With the Bethe-Salpeter equation for an X-ray absorption spectrum (on r2SCAN's bands), we obtain for triclinic BCF4NO3 (#2) a BSE absorption cross-section at the first N K-edge peak of 16.46 Mb. As measured, NiO (Fm-3m) has a volume of 9.11 Å³/atom (diffraction). With r2SCAN+U+rVV10, we obtain for rocksalt nickelous oxide an atomic volume of 9.1 Å³ per atom. Calculations on Ca9Pd (R-3) with DFT (r2SCAN) yield a shear modulus G of 10 GPa and an E of 26 GPa. With r2SCAN, for its lowest face, we obtain for hexagonal radium nickel oxide RaNiO3 (#194) an E_surf of 0.67 J m-2 and an ionization potential of the surface of 3.60 eV. When GaN (P63mc) is measured, the formation enthalpy is -100 kJ/mol. With hybrid DFT (HSE06), we obtain for B1 gallium mononitride a ΔEf of -0.08 eV/atom. Calculations on trigonal magnesium zinc oxide Mg2ZnO3 (#164) (temperature: 300, grain: 20) with Boltzmann equation in PET-MAD, on a structure that the potential relaxed and DFT didn't yield a direction-averaged κL for 20 nm grains at 300 K from the phonon BTE with an MLIP of 6.48 W/(m K). With DFT (r2SCAN), we obtain for KBaTiTaO6 (R3m) (remark: without LO-TO splitting) a maximum zone-center phonon frequency (no LO-TO splitting) of 848 cm⁻¹. Calculations on monoclinic indium gallium telluride InGaTe2 (#6) with phonons at Γ and the response to a field (r2SCAN+rVV10) yield a zero-frequency dielectric constant ε(0) given to AMSET of 10.6 and an effective polar optical phonon energy of 22 meV.